Computed values

Measurements on Li2Se (Fm-3m) find a density of 2.83 g/cm³ (fluorite, X-ray) and a = 6.002 Å (antifluorite). Calculations on antifluorite Li2Se with r2SCAN yield a mass per unit volume of 2.891 g/cm³, a mean NN distance of 2.587 Å, a lattice constant a of 5.975 Å and an average Se-site bond length (8 nearest neighbors) of 2.587 Å.
Calculations on YGaAl2N4 (P3m1, #156) with PET-MAD-S 1.6 (machine-learned potential) (remark: without LO-TO splitting) yield a maximum zone-center phonon frequency (no LO-TO splitting) of 819 cm^-1.
Calculations on InGa3Al2As6 (C2, #5) (+3.6% shear strain between [001] and [010]) with PBE yield an electron effective mass m* of 0.04 mₑ.
With PET-OMat-S (machine-learned potential), we obtain for CaSn (Cmcm, #63) (-2% uniaxial strain along [001]) a cell volume per atom of 30.5 Å³ per atom.
Calculations on Pb3SnTi2O9 (P4/mmm, #123) with MACE-MPA-0 (machine-learned potential) yield a cell volume per atom of 13.0 Å³ per atom.
With PBE, we obtain for B5N2As3 (Imm2, #44) (at 12 GPa) a cell volume per atom of 9.8 Å³ per atom.
Calculations on Hg2STe (P3m1, #156) with PBE+D3(BJ) (remark: without LO-TO splitting) yield a maximum zone-center phonon frequency (no LO-TO splitting) of 234 cm^-1.
With PET-MAD-S 1.6 (machine-learned potential), we obtain for Pb3C2Ge (P3m1, #156) a cell volume per atom of 23.0 Å³ per atom.
In experiments on Al (Fm-3m), the volume is 16.41 Å³/atom (diffraction). With SevenNet-0 (machine-learned potential), we obtain for hcp Al (P63/mmc, #194) a cell volume per atom of 16.5 Å³ per atom.
Calculations on Al7PAs5Sb (R3m, #160) with TPSS yield a calculated Eg (direct) of 0.981 eV.
Calculations on NbGe2 (Fddd, #70) with LDA yield a DOS at EF of 0.440 states/eV per atom.
Calculations on CsKGe2Br6 (Pm, #6) (-3% uniaxial strain along [100], other dimensions held) with PBEsol yield an electron effective mass m* of 0.50 mₑ.
With PBE, we obtain for paraelectric hexagonal YMnO3 (P63/mmc, #194) a formation energy of -2.66 eV atom⁻¹.
Measurements on SiC (6H, P63mc) at ambient pressure find an electron mass of 0.61 m_e. With RPBE, we obtain for SiC (P3m1, #156) (at 4.5 GPa) an electron effective mass m* of 0.35 mₑ.
Calculations on fluorite-type PtAl2 (Fm-3m) with PBEsol yield a bulk modulus of 138 GPa.
Experimentally, NaI (Fm-3m) at ambient pressure has a band gap of 5.8 eV. With HSE06@PBE, we obtain for NaI (Fm-3m, #225) (at 1.5 GPa) a calculated Eg (direct) of 4.812 eV.
With rev-vdW-DF2, we obtain for Sn2BiTaO6 (Pmm2, #25) a cell volume per atom of 16.6 Å³ per atom.
Calculations on LiAlSn2As4 (I-4, #82) (at 3 GPa) with PBE0@PBE yield a calculated bandgap of 1.93 eV.
Calculations on K2GaBO4 (F-43m, #216) (at 7.5 GPa) with PBEsol (remark: without LO-TO splitting) yield a maximum zone-center phonon frequency (no LO-TO splitting) of 1105 cm^-1.
With PBEsol, we obtain for Mn2HgTe3 (I-4m2) (spins alternating (100) planes) a mass per unit volume of 6.187 g/cm³ and a mean NN distance of 2.700 Å.
Calculations on LiCo6In3Sb3 (P-6m2) with PBEsol+SOC yield a density of states within about 0.4 eV of the Fermi energy of 0.841 states/eV per atom.
With r2SCAN, we obtain for perovskite KZnF3 (Pm-3m) (-2.25% uniaxial strain along [001], other dimensions held) a mean NN distance of 2.168 Å, a shortest Zn–neighbor distance in the first coordination shell of 1.980 Å and a distance from zinc to the furthest atom in its first coordination sphere of 2.025 Å.
With PBEsol, we obtain for CaZn2P2 (P-3m1) (-1.5% biaxial strain in the (11-20) plane) (remark: doubtful) a ⟨ε∞⟩ of 11.47 and an isotropically averaged refractive index n(λ → ∞) of 3.387.
With r2SCAN, we obtain for NbP (I41md, #109) (-3% uniaxial strain along [110]) a cell volume per atom of 15.7 Å³ per atom.